Computed values

| Crystal | Space group | Case | observed | Method | Remark | Result |
|---|---|---|---|---|---|---|
| bare monoclinic HfO2(-111) | - | one impact of a neutral 25 eV Ar atom, incident along the normal, on a line that passes 0.83 Å from O 1.0 Å below the top and 1.46 Å from Hf 1.5 Å below the top, slab at 0 K, at the moment of the greatest force on the projectile | - | HSE06 on r2SCAN geometries | not checked against measurements; one trajectory, not a mean | potential energy (relative to the slab at rest and the projectile far away) 14.33 eV |
| methylated a-SiO₂ slab modeling SiOCH, bearing 2.8 Si-CH₃ groups and 1.4 OH groups per nm² | - | reaction O-H* + SiMe3(OMe) → O-SiMe3* + MeOH (SiMe3(OMe) = methoxytrimethylsilane), 1.45 nm² cell, gas at 10 Pa | - | transition-state theory on optB88-vdW//r2SCAN+rVV10 | r2SCAN+rVV10 missed its lab check on sticking probabilities; one patch of a glass that a learned potential made; the slab may have a lower form | log10 of the net rate per site in s⁻¹, ignoring competing reactions (150 °C) -7.1; log10 of the net rate per site in s⁻¹, ignoring competing reactions (250 °C) -6.2; log10 of the net rate per site in s⁻¹, ignoring competing reactions (350 °C) -5.5; log10 of the net rate per site in s⁻¹, ignoring competing reactions (450 °C) -5.1 |
| gas-phase dissociation SiMeCl⁺ → SiMe⁺ + Cl | - | - | - | ωB97M-V//ωB97X-D3(BJ) | not checked against measurements | dissociation energy at 0 K 2.86 eV |
| gas-phase dissociative ionization e⁻ + SiMe2Et → SiMe2⁺ + C2H5 + 2 e⁻ | - | - | - | ωB97M-V//ωB97X-D3(BJ) | not checked against measurements | thermochemical threshold energy at 0 K 10.13 eV |
| CH₃NCH(a) → CH₃N(a) + CH(a), TiN(100), N/Ti termination | - | - | - | RPBE//rev-vdW-DF2 | not checked against measurements | reaction energy (each species adsorbed separately) 1.14 eV |
| (202̄1) twin grain boundary in WC-structured MoP | - | - | - | r2SCAN meta-GGA | not checked against measurements | grain boundary energy 1.602 J/m²; excess volume per area 0.04 Å |
| Si(111), with one H on each top Si atom | - | ordered monolayer of the alkene C14H28 (Si-H* + R-CH=CH2 → Si-CH2CH2R*, R = dodecyl) | - | rev-vdW-DF2 | not checked against measurements; a small difference, which magnifies errors | reaction energy per added molecule (on going from 3.13 to 3.91 per nm², negative if favourable) -2.6 eV; reaction energy per added molecule (on going from 3.91 to 5.21 per nm², negative if favourable) 0.3 eV |
| CCHCCHO(ads) → CCHCCO(ads) + H(ads) on the Ru(101̄1) surface | - | - | - | RPBE//rev-vdW-DF2 | not checked against measurements | reaction energy (each species adsorbed separately) -0.17 eV |
| clean copper (111) surface | - | reaction Hf(NEtMe)4 → C12H31HfN4* + H* (by C-H scission; Hf(NEtMe)4 = tetrakis(ethylmethylamido)hafnium) at a full inhibitor layer of 3-hexyne (bound by hexyne → C6H9* + ½ H2; 2.7 per nm²), 1.48 nm² cell | - | r2SCAN+rVV10 | an unconfirmed saddle; the inhibitors move aside, over an unknown barrier | reacting C-H distance at the transition state 2.04 Å; reacting H-Cu distance at the transition state 1.75 Å; reacting C-Cu distance at the transition state 3.42 Å |
| interstitial F in a non-crystalline In-Ga-Zn mixed oxide (In:Ga:Zn = 2:3:1 by moles of metal) | - | at a site where it rests at charge -1 as a fluoride ion, with F bonded to Ga at 1.98 Å, In at 2.19 Å, Fermi level at the conduction band minimum, against ½F2 | - | HSE06 hybrid DFT | a learned potential made the glass; not checked against measurements; one site in one model | formation energy (charge -1) -3.30 eV |
| CH₃C(C)(CH₂)NH₂* dissociation to CH₃C(CH₂)NH₂* + C* on β-Mo₂N(001) (Mo/N termination) | - | - | - | rev-vdW-DF2 | not checked against measurements | reaction energy (each species adsorbed separately) -0.51 eV |
| SiH₃ adsorbed on a bare NiSi(010) slab, Pnma convention with the shortest lattice constant along b | - | coverage 0.89 per nm², reacted: split into SiH2 (on Ni and Si) and H (on Si), 1 Si-H bond opened | - | r2SCAN+rVV10 | not checked against measurements; the thin slab distorts; the surface is metastable, as it has a lower form; other products may be lower | reactive adsorption energy from the gas (negative if exothermic) -3.50 eV |
| Al₂Pt | Fm3̄m | fluorite-type structure | a = 5.927 Å (polycrystal, Guinier powder XRD) | DFT (PBEsol) | - | lattice constant a 5.896 Å |
| Si-Si scission by H₃PO₄(aq) (Si model cluster: Si(SiH₃)(OH)₂-SiH₃) | - | 3 further explicit waters, etchant at 1 mol/L, an alternative to the lowest path found, associative path | - | PBE0-D3(BJ)/SMD//B3LYP-D4 | this method missed its lab check | Gibbs energy barrier at 25 °C (largest rise from the reactants or any minimum reached first) 91.4 kJ/mol |
| the gas-phase dissociation Nb(NEt2)3⁻ → Nb(NEt2)2 + NEt2⁻ | - | - | - | ωB97M-V//ωB97X-D3(BJ) | not checked against measurements | dissociation energy at 0 K 2.96 eV |
| amorphous InGaZnO₄ cooled from the melt at 270 K/ps | - | O atom (bonded to 3 In; 3.07 Å from the defect) at an O vacancy (charge +2; the missing O was bonded to 1 In, 1 Ga and 2 Zn; nearest metals In at 2.2 Å, Ga at 2.4 Å, Zn at 2.4 Å, Zn at 2.5 Å and In at 3.6 Å) | - | r2SCAN meta-GGA | such values missed their lab check; a learned potential made the glass | quadrupole coupling C_Q of ¹⁷O 4.74 MHz; field-gradient asymmetry η 0.38 |
| interstitial O₂ in amorphous In-Ga-O (In:Ga = 1:1) | - | Fermi level at the conduction band minimum, against O2 gas | - | HSE06 hybrid DFT | a learned potential made the glass; not checked against measurements, and a related check on crystals missed; without dispersion | standard deviation over sites beside voids of the formation energy (charge 0) 0.42 eV; standard deviation over sites beside voids of the formation energy (charge -1) 0.27 eV; standard deviation over sites beside voids of the formation energy (charge -2) 0.54 eV |
| extra Al atom in amorphous SiO₂ with one OH group per six Si | - | Fermi level at mid-gap | - | HSE06 on r2SCAN geometries | not checked against measurements; the glass is a bond-switching model | most stable charge state 1 e |
| CH₃CH(ads) → CH₃C(ads) + H(ads) on the Ni(111) surface | - | - | - | rev-vdW-DF2 | - | C-H distance in the transition state (breaking bond) 1.58 Å; magnitude of the transition state's imaginary frequency (rigid slab) 700 cm-1; net Bader charge on the adsorbate in the transition state -0.30 e; zero-point correction to the forward barrier -0.10 eV |
| Al₂Cu | I4/mcm | magnesium at the aluminum position (Mg_Al), rich limits set by the pure elements or spontaneous vacancies, ignoring other compounds | - | optB86b-vdW on r2SCAN geometries | not checked against measurements | solution energy (Cu-rich, Mg from bulk Mg) -0.09 eV; solution energy (Al-rich, Mg from bulk Mg) 0.15 eV |
| slab model of the antipolar orthorhombic Pbca Hf₀.₅Zr₀.₅O₂ (010) surface (free-standing, 6 cation layers) | - | indexed on a 10.0 × 5.2 × 5.1 Å cell, Hf and Zr in alternate planes, in-plane lattice relaxed, with areas as cut, bare | - | PBEsol in Quantum ESPRESSO on r2SCAN+rVV10 geometries | not checked against measurements | surface energy (mean of both faces) 1.7 J/m2 |
| HF₂⁻-induced splitting of In(OH)₂(H₂O)-AsH₂ (InAs model cluster) at its In–As bond under aqueous conditions | - | 3 further explicit waters, etchant at 1 mol/L, a path on which the metal first binds the new group | - | r2SCAN-D4/SMD//B3LYP-D4 | this method missed its lab check; the metal has fewer neighbors than in many solids, so may react far more easily than its film; the metal may hold too few waters; ωB97M-V's barriers on metals are below measured ones | Gibbs energy barrier at 25 °C (largest rise from the reactants or any minimum reached first, even off the path) 90.0 kJ/mol; log10 of the Eyring rate per bond in s⁻¹ (25 °C, 1 mol/L of etchant) -3.0 |
| Cu2O(100) with 5.6 bridging OH per nm² (a model of copper's native oxide) | - | reaction MoO2Br2 → MoO2Br* + Br* (with one of the surface's OH pulled off it and onto the Mo), 1.43 nm² cell, gas at 10 Pa | - | transition-state theory on r2SCAN+rVV10 | this method missed its lab check on sticking probabilities; an electron probably moves on adsorption; the product can fall back, so it assumes a further step that takes 1 s | log10 of the net rate per site in s⁻¹, ignoring competing reactions (150 °C) 4.1; log10 of the net rate per site in s⁻¹, ignoring competing reactions (250 °C) 3.5; log10 of the net rate per site in s⁻¹, ignoring competing reactions (350 °C) 1.1; log10 of the net rate per site in s⁻¹, ignoring competing reactions (450 °C) -0.9 |
| amorphous Sc₂O₃ network | - | reaction Sc-O + H2O → Sc-OH + H-O of one molecule with one Sc-O bond, at one 2.02 Å bond picked for a low transition state, with the attacked Sc bonded to 6 O, and the leaving O to 3 Sc at angles of 98° and 123° to the bond | - | PBE0-D3(BJ) on r2SCAN+rVV10 geometries | a learned potential made the glass | theoretical gap of the cell at Γ (before the molecule comes) 6.41 eV; theoretical gap of the cell at Γ (with the molecule beside it, before it reacts) 6.29 eV |
| gas-phase dissociation Nb(NtBu)(OH) → Nb(NtBu) + OH | - | - | - | B2GP-PLYP-D3(BJ)//ωB97X-D3(BJ) | not checked against measurements; a ground state's spin is unsure | bond dissociation energy at 0 K 4.89 eV |
| a-Al₂O₃ slab with 7.2 surface OH per nm² | - | reaction OH* + pyrrole → NC4H4* + H2O, 1.11 nm² cell | - | rev-vdW-DF2//r2SCAN+rVV10 | not checked against measurements; one patch of a glass that a learned potential made; other bonds change too; the slab has a lower form | reaction energy (from the separated reactants to the adsorbed products) 0.10 eV; reaction energy (from the separated reactants to the separated products) 1.04 eV; desorption energy of the gaseous product 0.94 eV |
| gas-phase DEA reaction CH₂FCl + e⁻ → CH₂F + Cl⁻ | - | - | - | PBE0-D3(BJ)//ωB97X-D3(BJ) | not checked against measurements | thermochemical threshold energy at 0 K 0.04 eV |
| interstitial F in a non-crystalline In-Ga-Zn mixed oxide (In:Ga:Zn = 1:1:2 by moles of metal) | - | at a site where it rests at charge -1 as a fluoride ion, with F bonded to Zn at 2.03 Å, Zn at 2.14 Å, In at 2.20 Å, Fermi level at the conduction band minimum, against ½F2 | - | HISS | a learned potential made the glass; not checked against measurements; one site in one model | formation energy (charge -1) -4.56 eV |
| Si₀.₅Ge₀.₅(001)-2×1:H | - | reaction H* + H* → H2(g) (recombinative desorption) at the two atoms of one dimer (Si-H and Si-H), 2.46 nm² cell | - | ωB97M-V//r2SCAN+rVV10 with a CCSD(T) cluster correction | r2SCAN+rVV10 missed its lab check on barriers; one random arrangement of the alloy | activation barrier 2.91 eV; reverse barrier (from the adsorbed products) 0.74 eV |
| amorphous In-Ga-Zn oxide (In:Ga:Zn = 1:2:1) | - | O atom (bonded to 3 Ga; to 3 Ga and 1 Zn without the defect; 3.97 Å from the defect) at interstitial H (charge +1; as a hydroxyl; nearest metals Zn at 2.3 Å, Ga at 2.5 Å, In at 2.7 Å, Zn at 2.8 Å and Ga at 3.0 Å) | - | HSE06 on r2SCAN geometries | such values missed their lab check; a learned potential made the glass; includes a lasting rearrangement of the glass | quadrupole coupling C_Q of ¹⁷O 6.15 MHz |
| Mo(CH2CHCH2)Cp(CO)2 adsorbed on Mo(110) precovered with 4.6 H per nm² | - | 1.75 nm² cell | - | rev-vdW-DF2 | a bond is so stretched that an adsorbate may be little more than its pieces; an adsorbed state may be short-lived | longest Mo-C bond length within the adsorbate 2.41 Å; longest C-O bond length within the adsorbate 1.37 Å |
| SiFCH3(a) → SiCH3(a) + F(a) on the Si-terminated (112) face of the tetragonal polymorph of MoSi2 | - | - | - | rev-vdW-DF2 | this method missed its lab check | activation barrier from the adsorbed reactant 0.68 eV |